Simulation summary

With PET-MAD-S 1.6 (machine-learned potential), we obtain for orthorhombic Ga3Se2S (Immm) a formation enthalpy of -0.41 eV per atom.
With hybrid DFT (HSE06), we obtain for rhombohedral Ba2AuO2F (R-3m) a calculated direct band gap of 3.614 eV.
Measurements on C8H10BrNO (P-1) find a volume of 10.09 Å³/atom (295 K, diffraction). With r²SCAN+D3(BJ)-ATM, we obtain for triclinic C8H10BrNO (P-1) a mean atomic volume of 9.6 A^3/atom.
With r²SCAN+D3(BJ), we obtain for PN2Cl5 (P1) a mean atomic volume of 25.9 A^3/atom.
With r²SCAN0+SOC, we obtain for monoclinic magnesium bismuth oxide (MgBi2O4) (C2/m) (at 6 GPa) a calculated direct band gap of 4.298 eV.
Measurements on Cu3AsSe4 (I-42m) find a band gap of 0.88 eV (298 K). With hybrid DFT (HSE06), we obtain for monoclinic Cu3AsSe4 (Pc) a calculated E_g of 0.00 eV.
With DFT (r2SCAN), we obtain for NiCo3Si8 (Cmmm) (-2.4% biaxial strain in the (001) plane) a distance from Co to its farthest first-shell neighbor of 2.296 Å and a lattice strain perpendicular to the (001) planes of 1.946 %.
Calculations on orthorhombic intermetallic NiIr2Cu3 (Pmmm) with hybrid DFT (HSE06) yield a mean atomic volume of 12.5 A^3/atom.
With PET-OMat-S (machine-learned potential), we obtain for monoclinic Sr2CaMgCu4Sb4 (C2/m) a mean atomic volume of 23.8 A^3/atom.
Calculations on cubic intermetallic HfFe4Zr (F-43m) (uniaxial [001] strain of +2%, laterally clamped) with hybrid DFT (HSE06) yield a calculated E_g of 0.00 eV.
With DFT (LDA), we obtain for Al3Cu4 (I4/mmm) (on the lattice of Ti3Cu4) a DOS within ~0.2 eV of E_F of 0.184 states/eV per atom.
Calculations on orthorhombic hafnium molybdenum nitride (HfMo2N2) (Immm) with DFT-PBEsol yield a mean atomic volume of 11.8 A^3/atom.